Compound  Symmetry  System  Method  Remark  Result  experiment
CdSb2  No. 98  -  r²SCAN  -  unit-cell parameter a 8.716 Å; unit-cell parameter c 5.074 Å  -
Rb2NiAs2  No. 15  Co incorporated on the Ni sublattice (Co_Ni), 1 in every 6 substituted  r²SCAN  -  unit-cell parameter a 6.881 Å; cell parameter along the b axis 14.35 Å; unit-cell parameter c 5.886 Å; doped-site bond distance d_avg, averaged over the 4 nearest neighbours 2.380 Å; relative change in volume per atom 0.089 %  -
Ti3Ir(010) surface  No. 71  film 8.8 angstroms in thickness  HSE06  -  theoretical band gap 0.0 eV  bulk Ti3Ir (Pm-3n): band gap = 0 eV (a metal, no gap)
SrRhNiGa2  I-4m2  (100) surface, 4.1 Å film  r²SCAN  -  density of electronic states g(E) within roughly 0.2 eV on either side of the Fermi level 0.628 states/eV per atom  -
CaTaNbRu3  I4/mmm  -  AM05  -  density of electronic states g(E) within roughly 0.4 eV on either side of the Fermi level 0.612 states/eV per atom  -
Cd4Zr3ScBi4  I-42m  -  r²SCAN  -  E_f -0.3 eV/atom  -
orthorhombic YInO3(100) surface  -  film 11.6 angstroms in thickness  r²SCAN  -  E_vac − E_CBM 3.6 eV  -
pyrite-type GeN2  Pa-3  F substituting for N, 12.5% F  HSE06  -  unit-cell parameter a 4.718 Å; average nearest-neighbor distance at the doped site 2.072 Å; relative change in volume per atom 3.964 %  -
Cr2Ni9Sn  P4/mmm  neutral Sn-on-Ni antisite (site 1 of 4), 48-atom cell, from the pure elements  r²SCAN  -  defect formation enthalpy ΔHf 2.5 eV  -
Mg2C3  C2/m  (100) surface, 4.7 Å film  PBEsol  -  theoretical Eg (direct) 1.809 eV  -
BaCuAs(001) surface  No. 198  film 9.9 angstroms in thickness  HSE06  -  ionization energy 3.3 eV  -
Ga2Al3O8  No. 12  -  PBEsol  -  E_f -2.5 eV/atom  -
Nb3MoN4  No. 187  neutral Nb monovacancy (V_Nb) (site 1 of 2), 32-site supercell, all Δμ = 0 relative to the elemental phases  r²SCAN  -  defect formation enthalpy ΔHf 2.3 eV  -
Hf3VC4  Pm-3m  neutral C vacancy (next to 6 Hf), 32-atom cell, from the pure elements  BEEF-vdW  doubtful: it includes the strain energy of another functional's geometry  defect formation enthalpy ΔHf 1.8 eV  -
CdAs2  No. 98  -  AM05  -  theoretical largest energy gap near the Fermi level 0.329 eV; theoretical ε(lowest unoccupied) − ε(highest occupied) 0.329 eV  band gap = 1.0 eV (approximate value, crystalline)
WMo2S4Te2  No. 8  sheet, 2 monolayers  rVV10  -  cleaving energy 0.5 J m⁻²  -
CsSrBi  No. 129  -  r²SCAN  -  theoretical band gap 1.2 eV  -
Pd3Cu(0001) surface  No. 194  film 8.9 angstroms in thickness  LDA  -  density of electronic states g(E) within roughly 0.2 eV on either side of the Fermi level 1.207 states/eV per atom  -
Hf2AlN MAX phase  -  -  HSE06  -  density of electronic states g(E) within roughly 0.2 eV on either side of the Fermi level 0.288 states/eV per atom  -
Al2TeSe4  No. 87  -  PBEsol  without LO-TO splitting  highest-frequency Γ mode without LO–TO splitting 403 cm⁻¹  -
ScHfPt4Si2  Amm2  neutral Hf-on-Pt antisite (site 2 of 2), 32-atom cell  r2SCAN+SOC  -  density of electronic states g(E) within roughly 0.4 eV on either side of the Fermi level 0.344 states/eV per atom  -
ZrTi2Ni4Si4  No. 71  -  BEEF-vdW  doubtful: it includes the strain energy of another functional's geometry  enthalpy of mixing ΔH_mix from the Immm end members Ti3Ni4Si4 and Zr3Ni4Si4 -23.98 meV/atom  -
Hf4Ag3PdCu4  No. 107  -  optB86b-vdW  doubtful: it includes the strain energy of another functional's geometry  E_f -0.2 eV/atom  -
ScTeI  No. 156  neutral Te monovacancy (V_Te), 27-site supercell, all Δμ = 0 relative to the elemental phases  MACE-MPA-0+D3(BJ) (machine-learned potential)  -  defect formation enthalpy ΔHf 2.7 eV  -